{"formula": "LiCo2Sn", "sg": "Fm-3m, cubic", "xc": "MACE-MPA-0 (machine-learned potential)", "mean atomic volume [Å3/atom]": 13.2}
{"formula": "Li2SrGeS4", "sg": "I-42m, tetragonal", "xc": "PET-MAD-S 1.6 (machine-learned potential)", "mean atomic volume [Å3/atom]": 21.0, "experiment": "volume 20.73 Å³/atom (293 K, diffraction)"}
{"formula": "ordered ZnIn0.5Al1.5O4", "sg": "R-3m, rhombohedral", "case": "under 8 GPa", "xc": "r2SCAN", "mean atomic volume [Å3/atom]": 9.9}
{"formula": "Bi3SbTe6", "sg": "Cm, monoclinic", "case": "-2% (100) biaxial strain", "xc": "PBE+D3(BJ)", "mean atomic volume [Å3/atom]": 32.5}
{"formula": "ordered K0.5Na0.5AlTe2", "sg": "I422, tetragonal", "case": "-3% [001] uniaxial strain", "xc": "r2SCAN", "mean atomic volume [Å3/atom]": 30.6}
{"formula": "PbMgS2", "sg": "R-3m, rhombohedral", "xc": "PET-MAD-S 1.6 (machine-learned potential)", "mean atomic volume [Å3/atom]": 22.1}
{"formula": "SiC", "sg": "P-6m2, hexagonal", "xc": "LDA", "mean atomic volume [Å3/atom]": 10.6, "experiment": "SiC (27-layer polytype, R3m): volume 10.34 Å³/atom (diffraction)"}
{"formula": "ScGa3B3", "sg": "R3m", "xc": "PET-OMat-S (machine-learned potential)", "mean atomic volume [Å3/atom]": 16.8}
{"formula": "Ni20Sn3C6", "sg": "Fm-3m, cubic", "xc": "PBE", "mean atomic volume [Å3/atom]": 10.2}
{"formula": "NbRu4MoC6", "sg": "P-6m2, hexagonal", "xc": "MACE-MPA-0 (machine-learned potential)", "mean atomic volume [Å3/atom]": 10.1}
{"formula": "ordered Sn0.5Ge0.5Se", "sg": "Pmn2_1, orthorhombic", "case": "+2.4% (010) biaxial strain", "xc": "rev-vdW-DF2", "mean atomic volume [Å3/atom]": 26.3}
{"formula": "hcp Ir", "sg": "P6_3/mmc, hexagonal", "case": "-1% (0001) biaxial strain", "xc": "r2SCAN", "mean atomic volume [Å3/atom]": 14.2, "experiment": "unstrained Ir (Fm-3m): volume 14.15 Å³/atom (diffraction)"}
{"formula": "Sc2Pd3Al3", "sg": "P-4m2, tetragonal", "xc": "r2SCAN", "mean atomic volume [Å3/atom]": 16.4}
{"formula": "hexagonal ZnSe", "xc": "LDA", "mean atomic volume [Å3/atom]": 22.3, "experiment": "volume 22.39 Å³/atom (diffraction)"}
{"formula": "Ti2O3", "sg": "R-3c, rhombohedral", "case": "under 15 GPa", "xc": "MACE-MPA-0 (machine-learned potential)", "mean atomic volume [Å3/atom]": 10.0, "experiment": "Ti2O3 (R-3c) at ambient pressure: volume 10.44 Å³/atom (diffraction)"}
{"formula": "Li3NiC4", "sg": "Immm", "xc": "PBEsol", "mean atomic volume [Å3/atom]": 9.9}